Calculated properties

We ran DFT-PBEsol on YAgOS [R3m] and found that its m_e* is 0.26 m_e. We ran MACE-MPA-0 (machine-learned potential) on tetragonal AlCu [No. 123] (biaxially strained by +2.25% in the (001) plane) and found that its atomic volume is 13.4 A^3/atom. In experiments on unstrained AlCu (C2/m), the volume is 14.03 Å³/atom (diffraction). When trigonal AlGaN₂ [No. 156] (biaxially strained by -0.5% in the (0001) plane) is calculated with HSE06@PBE, the theoretical minimum direct band gap is 4.119 eV. We ran DFT (LDA) on tetragonal CdHg₂Mg₂Te₅ [No. 119] and found that its unit-cell parameter a is 4.562 Å, its lattice constant c is 31.78 Å, its volumetric mass density is 6.027 g/cm^3, its average nearest-neighbor distance ⟨d_NN⟩ is 2.774 Å, its shortest Hg nearest-neighbour distance is 2.794 Å and its distance from Hg to its farthest first-shell neighbor is 2.797 Å. We ran PBE0@PBE on trigonal CdSe₂Zn [No. 156] (+1% uniaxial strain parallel to [0001]) and found that its theoretical E_gap is 2.28 eV. As measured, unstrained CdSe2Zn (alloy, F-43m) has a band gap of 2.1 eV (experimental value quoted from Adachi's 2009 compilation). When AuZn [R-3m] is calculated with DFT-PBEsol, the volumetric mass density is 13.96 g/cm^3, the average nearest-neighbor distance ⟨d_NN⟩ is 2.728 Å, the unit-cell parameter a is 2.889 Å, the lattice constant c is 12.96 Å and the mean bond length between the Au site and its 12 nearest neighbours is 2.809 Å. When tetragonal CoNi₂Si₈W [No. 99] is calculated with optB88-vdW, the near-Fermi-level density of states (DOS, window half-width ≈ 0.4 eV) is 0.299 states/eV per atom. We ran MACE-MPA-0 (machine-learned potential) on orthorhombic Se₄SnZr [No. 74] (biaxially strained by +2% in the (100) plane) and found that its strain energy per atom is 3.649 meV per atom and its average in-plane stress (σ_xx + σ_yy)/2 (tensile > 0) is 1.001 GPa. When BeSc2P2Te [P-6m2] is calculated with DFT-PBE, the theoretical E_gap is 0.41 eV. We ran LDA+SOC on rhombohedral MgSb₂Sn [No. 160] (remark: doubtful) and found that its near-Fermi-level density of states (DOS, window half-width ≈ 0.2 eV) is 0.162 states/eV per atom. When cubic Al₂NiRu [No. 225] is calculated with DFT-PBEsol, the atomic volume is 12.4 A^3/atom. When monoclinic NbO₈Sc₂Ta [No. 3] (shear strain of +6.75% between the [010] and [100] directions) is calculated with DFT-PBE, the m_e* is 2.33 m_e. When monoclinic Cd₄S₆Sn [No. 9] is calculated with DFT-PBEsol, the mean bond length between the Sn site and its 4 nearest neighbours is 2.364 Å. We ran DFT-PBE on trigonal GeMgO₂ [No. 156] and found that its atomic volume is 15.5 A^3/atom. We ran PET-MAD-S 1.6 (machine-learned potential) on orthorhombic SiSn [No. 51] (biaxially strained by -1.5% in the (001) plane) and found that its atomic volume is 26.6 A^3/atom. When monoclinic AlAs₄Ga₃ [No. 9] is calculated with GFN1-xTB (tight binding), the atomic volume is 23.4 A^3/atom.